Simulation summary

Task: estimate the MS2 result for La2CuVO6 (P4/mmm).
Answer: density of states within about 0.2 eV of the Fermi energy 0.288 states/eV per atom, spin polarization around the Fermi energy 68.55 % and maximum spin magnetic moment on a single atom 1.036 μ_B

Q: What does PBEsol give for orthorhombic ordered NbAs₀.₅P₀.₅ (Imm2) (remark: doubtful)?
A: The density of states within about 0.2 eV of the Fermi energy is 0.173 states/eV per atom and the mean Fermi velocity ⟨vF⟩ is 3.134 10⁵ m/s.

Q: What does PBEsol give for trigonal ZrTaCN (P3m1)?
A: The density of states within about 0.2 eV of the Fermi energy is 0.219 states/eV per atom and the mean Fermi velocity ⟨vF⟩ is 5.363 10⁵ m/s.

Q: What does PBEsol give for Sr2HfRuO6 (I4/m)?
A: The density of states within about 0.2 eV of the Fermi energy is 0.276 states/eV per atom, the spin polarization around the Fermi energy is -97.42 % and the maximum spin magnetic moment on a single atom is 1.059 μ_B.

Task: estimate the PBE result for trigonal ZrNb₂N₃ (P3̄m1) (at 6 GPa).
Answer: density of states within about 0.2 eV of the Fermi energy 0.390 states/eV per atom

Task: estimate the PBEsol result for ZrW3Si4 (Pmm2) (+1% uniaxial strain along [010], other dimensions held).
Answer: density of states within about 0.2 eV of the Fermi energy 0.447 states/eV per atom, E_strained − E_unstrained 1.548 meV/atom and tension-positive uniaxial stress 3.273 GPa

Task: estimate the PBE result for C54-titanium disilicide (+1.5% biaxial strain in the (010) plane).
Answer: density of states within about 0.2 eV of the Fermi energy 0.384 states/eV per atom, E_strained − E_unstrained 8.310 meV/atom and average in-plane normal stress (+ tensile, − compressive) 5.987 GPa

Q: What does r2SCAN give for cubic ZrPd (Pm3̄m) (on the lattice of TiPd)?
A: The density of states within about 0.2 eV of the Fermi energy is 0.977 states/eV per atom and the mean Fermi velocity ⟨vF⟩ is 5.918 10⁵ m/s.

Task: estimate the SCAN result for Co2PtNiSi4 (Pm).
Answer: density of states within about 0.2 eV of the Fermi energy 0.223 states/eV per atom

Q: What does AM05+SOC give for B2 ScRu (+3% uniaxial strain along [110])?
A: The density of states within about 0.2 eV of the Fermi energy is 0.936 states/eV per atom and the mean Fermi velocity ⟨vF⟩ is 5.009 10⁵ m/s.

Task: estimate the PBE result for cubic perovskite lanthanum manganite (at 2 GPa).
Answer: density of states within about 0.2 eV of the Fermi energy 0.236 states/eV per atom, spin polarization around the Fermi energy -26.44 % and maximum spin magnetic moment on a single atom 3.299 μ_B
In experiments on LaMnO3 (Pnma) at ambient pressure, the ordered moment is 3.87 μB (for Mn).

Task: estimate the PBE+D3(BJ) result for monoclinic BiInSb₂Te₆ (Cm) (remark: doubtful).
Answer: density of states within about 0.2 eV of the Fermi energy 0.070 states/eV per atom

Q: What does LDA give for cubic NiSc (Pm3̄m) (remark: doubtful: the k-mesh, or the interpolation on it, may be too coarse)?
A: The density of states within about 0.2 eV of the Fermi energy is 0.620 states/eV per atom.

Task: estimate the PBEsol result for tetragonal Ti₂Ru₃RhAl₂ (P4/mmm) (-2% biaxial strain in the (001) plane).
Answer: density of states within about 0.2 eV of the Fermi energy 0.331 states/eV per atom and average in-plane normal stress (+ tensile, − compressive) -9.136 GPa

Q: What does PBE give for cubic Sc₆Al₂CN (Fm3̄m)?
A: The density of states within about 0.2 eV of the Fermi energy is 0.332 states/eV per atom, the VRH shear modulus G is 85.56 GPa, the modulus of elasticity (Hill average) is 201.9 GPa, the c11 is 223.4 GPa, the c12 is 45.88 GPa and the c44 is 83.48 GPa.

Task: estimate the r2SCAN result for BaPt5 (P6/mmm) (-0.75% biaxial strain in the (0001) plane).
Answer: density of states within about 0.2 eV of the Fermi energy 0.567 states/eV per atom, E_strained − E_unstrained 1.720 meV/atom and average in-plane normal stress (+ tensile, − compressive) -1.725 GPa

Q: What does PBE give for CrMnO4 (Cmmm)?
A: The density of states within about 0.2 eV of the Fermi energy is 0.311 states/eV per atom, the spin polarization around the Fermi energy is -74.29 % and the maximum spin magnetic moment on a single atom is 2.301 μ_B.

Task: estimate the r2SCAN+rVV10 result for rhombohedral CaRuN₂ (R3m) (on the lattice of PbRuN2).
Answer: density of states within about 0.2 eV of the Fermi energy 0.327 states/eV per atom and mean Fermi velocity ⟨vF⟩ 2.563 10⁵ m/s

Q: What does WC give for orthorhombic SnHgSeTe (Pmm2)?
A: The density of states within about 0.2 eV of the Fermi energy is 0.210 states/eV per atom and the mean Fermi velocity ⟨vF⟩ is 6.677 10⁵ m/s.

Task: estimate the LDA result for monoclinic silicon carbide (Cm).
Answer: density of states within about 0.2 eV of the Fermi energy 0.169 states/eV per atom

Q: What does PBEsol give for orthorhombic Cd₂WC₂ (Imm2) (remark: doubtful)?
A: The density of states within about 0.2 eV of the Fermi energy is 0.189 states/eV per atom.

Task: estimate the LAK result for rhombohedral RuNi (R3̄m) (+3% biaxial strain in the (0001) plane).
Answer: density of states within about 0.2 eV of the Fermi energy 1.234 states/eV per atom, mean Fermi velocity ⟨vF⟩ 4.086 10⁵ m/s, E_strained − E_unstrained 33.94 meV/atom and average in-plane normal stress (+ tensile, − compressive) 12.85 GPa

Q: What does PBEsol give for tetragonal Ag₂InSn (P4/mmm) (+3% biaxial strain in the (001) plane, other dimensions held)?
A: The density of states within about 0.2 eV of the Fermi energy is 0.362 states/eV per atom, the mean Fermi velocity ⟨vF⟩ is 10.87 10⁵ m/s and the average in-plane normal stress (+ tensile, − compressive) is 3.905 GPa.

Task: estimate the r2SCAN result for LaNiHgSi (Cmmm).
Answer: density of states within about 0.2 eV of the Fermi energy 0.597 states/eV per atom

Q: What does LDA give for trigonal ordered Hf₀.₅Zr₀.₅SeTe (P3̄m1) (-1.5% biaxial strain in the (0001) plane)?
A: The density of states within about 0.2 eV of the Fermi energy is 0.268 states/eV per atom.

Q: What does PBE give for cubic TiAl₂ (Fm3̄m) (on the lattice of PtAl2)?
A: The density of states within about 0.2 eV of the Fermi energy is 0.578 states/eV per atom and the mean Fermi velocity ⟨vF⟩ is 4.595 10⁵ m/s.

Q: What does WC give for trigonal AuSbTe₂ (P3m1)?
A: The density of states within about 0.2 eV of the Fermi energy is 0.344 states/eV per atom.

Task: estimate the optB88-vdW result for trigonal Pt₂Si₃C₃Sn₂ (P3m1) (+1.2% biaxial strain in the (11-20) plane).
Answer: density of states within about 0.2 eV of the Fermi energy 0.301 states/eV per atom

Task: estimate the r2SCAN result for monoclinic Ta₅C₃Si₂ (C2/m) (at 3 GPa).
Answer: density of states within about 0.2 eV of the Fermi energy 0.375 states/eV per atom

Task: estimate the LDA result for tetragonal YTi₂Pb₂Sb (P4mm) (at 2 GPa).
Answer: density of states within about 0.2 eV of the Fermi energy 0.918 states/eV per atom

Q: What does PW91 give for NiAs-type molybdenum mononitride?
A: The density of states within about 0.2 eV of the Fermi energy is 0.481 states/eV per atom and the mean Fermi velocity ⟨vF⟩ is 6.765 10⁵ m/s.

Q: What does PW91 give for D022 niobium trialuminide?
A: The density of states within about 0.2 eV of the Fermi energy is 0.135 states/eV per atom.